DFT results

| formula | symmetry | case | observed | theory | remark | result |
|---|---|---|---|---|---|---|
| CaCo2P2 | I4/mmm, No. 139 | - | ordered moment = 0.32 μB (collapsed tetragonal, powder, for Co, neutron diffraction) | PBEsol | - | D(E) averaged from about 0.2 eV below to about 0.2 eV above E_F 0.572 states/eV per atom; spin polarisation of the electronic states near the Fermi level 27.52 %; maximum spin magnetic moment on a single atom 0.516 μ_B |
| bismuth oxysulfide (100) | I4/mmm, No. 139 | 7.6 Å film | - | PBEsol | - | electron affinity (EA) 3.34 eV |
| AuCu3Sn4 | C2/m, No. 12 | - | - | PET-OMat-S (machine-learned potential) | - | compression modulus 76 GPa |
| Cu2Zn | I4/mmm, No. 139 | N(i)⁰ defect, 27-atom cell | - | PBE+D3 | - | D(E) averaged from about 0.4 eV below to about 0.4 eV above E_F 0.275 states/eV per atom |
| AgCd (110) | Pm-3m, No. 221 | 11.7 Å film | - | PBEsol | - | work function Φ 4.55 eV |
| MnZnCl4 | C2/m | - | - | vdW-DF | doubtful | electron effective mass 2.47 m₀ |
| Mg5ZnO6 (100) | C2/m, No. 12 | 19.2 Å film | - | PBE | - | specific surface energy 0.87 J/m² |
| Sb4SSe3I4 | Pm, No. 6 | P(Se) defect (site 2 of 3), 1 in 6 | - | PBE+D3 | - | theoretical largest E_g near the Fermi energy 1.173 eV; theoretical E_LUMO − E_HOMO 0.000 eV |
| dibarium nitride (11-20) | R-3m, No. 166 | 7.8 Å film | - | r2SCAN | - | work function Φ 1.87 eV |
| NbSiC2 | P63mc, No. 186 | - | - | PBEsol | - | D(E) averaged from about 0.2 eV below to about 0.2 eV above E_F 0.416 states/eV per atom |
| KPb2 | Fd-3m, No. 227 | v(Pb)⁰ defect, 24-atom cell | - | PBE | - | D(E) averaged from about 0.4 eV below to about 0.4 eV above E_F 0.447 states/eV per atom |
| WS2 | P63/mmc | Ga substituting for W, 12.5% Ga | - | PBE+D3(BJ) | - | theoretical E_LUMO − E_HOMO 0.000 eV |
| Ag2BrI (100) | C2/m, No. 12 | 12.8 Å film | - | PBE | doubtful: the cells may differ in a second way, such as a distortion that only some of them made, so their differences needn't come from the stated change | theoretical minimum vertical band gap 1.129 eV |
| GaAl6P7 | Cm, No. 8 | Hg(Al) defect (site 3 of 6), 1 in 18 | - | LDA | doubtful: it includes the strain energy of another functional's geometry | substitution energy 1.86 eV |
| alpha-cristobalite silicon dioxide | P41212, No. 92 | - | SiO2 (quartz, P3121): band gap = 9.0 eV (approximate) | PBEsol | - | theoretical largest E_g near the Fermi energy 5.512 eV; theoretical E_LUMO − E_HOMO 5.512 eV |
| ZnPbNP (11-20) | P3m1, No. 156 | 3.8 Å film | - | rVV10 | - | ionization energy 5.48 eV |